We ran r²SCAN+SOC on a neutral H interstitial in CaTaPd6 [P4/mmm] (32-atom cell) (remark: doubtful) and found that its density of states within about 0.4 eV of the Fermi level is 0.194 states/eV per atom.
When the (110) face of Ta-Mo compound TaMo [#99] (slab thickness = 4.5 Å) is calculated with r2SCAN, the mean distance to the nearest neighbour is 2.581 Å, the distance between the film's outermost nuclei is 2.116 Å and the shortest distance between two atoms is 2.515 Å.
When gold incorporated on the platinum sublattice in hafnium platinum nickel silicide (Hf₂PtNiSi₂) [#160] (1/4 substitution) is calculated with r2SCAN, the substitution energy is 2.29 eV.
We ran rev-vdW-DF2 on the (11-20) surface of LaHg2 [P6/mmm] (5.0 Å film) and found that its work function is 3.89 eV.
When RbO₂F₂ [#12] is calculated with PBEsol, the volume is 20.4 Å³ per atom.
We ran LDA on a (010)-oriented ordered Cs₀.₄Li₀.₆I surface [#12] (slab thickness = 7.0 Å) (remark: doubtful: it includes the strain energy of another functional's geometry) and found that its surface energy is 0.26 J/m².
We ran HSE06 on sodium incorporated on the gold sublattice (next to 10 Au and 2 Sn) in Au-Sn compound Au₅Sn [#155] (1/20 substitution) and found that its substitution energy is -0.57 eV.
When rhombohedral V₂O₃ is calculated with PET-OMat-S (machine-learned potential), the volume is 10.7 Å³ per atom. As measured, V2O3 (R-3c) has a volume of 9.86 Å³/atom (diffraction).